{"compound": "α-titanium sesquioxide", "method": "MACE-MPA-0 (machine-learned potential)", "volume per atom [Å^3/atom]": 10.6, "experiment": "volume 10.53 Å³/atom (diffraction)"}
{"compound": "Al₁₅AgNi₂Ti₃", "space_group": "Cm", "method": "HSE", "volume per atom [Å^3/atom]": 15.7}
{"compound": "BaSc2S3", "space_group": "P-3m1", "method": "r²SCAN", "volume per atom [Å^3/atom]": 21.5}
{"compound": "ZnPbTe₂", "space_group": "P3m1", "method": "rVV10", "volume per atom [Å^3/atom]": 35.7}
{"compound": "Zn₆Te₅Se", "space_group": "I222", "method": "GGA-PBEsol", "volume per atom [Å^3/atom]": 24.1}
{"compound": "YNb2O6", "space_group": "C2/m", "method": "GGA-PBEsol", "volume per atom [Å^3/atom]": 13.4}
{"compound": "MnVZr₂Ge₂", "space_group": "P4̄m2", "method": "GGA-PBEsol", "remark": "doubtful", "volume per atom [Å^3/atom]": 16.1}
{"compound": "Ba4BiI5", "space_group": "Immm", "method": "r²SCAN", "volume per atom [Å^3/atom]": 49.9}
{"compound": "Sb₂OSSe", "space_group": "C2/m", "method": "r2SCAN+D3(BJ)", "volume per atom [Å^3/atom]": 22.7}
{"compound": "VCu₃Se₂S₂", "space_group": "Cmm2", "method": "GGA-PBEsol", "volume per atom [Å^3/atom]": 19.7}
{"compound": "ZnCu₂Mg₄", "space_group": "R3̄m", "method": "r²SCAN", "volume per atom [Å^3/atom]": 17.5}
{"compound": "ZnNiY₂O₆", "space_group": "R3̄", "method": "HSE", "volume per atom [Å^3/atom]": 10.7}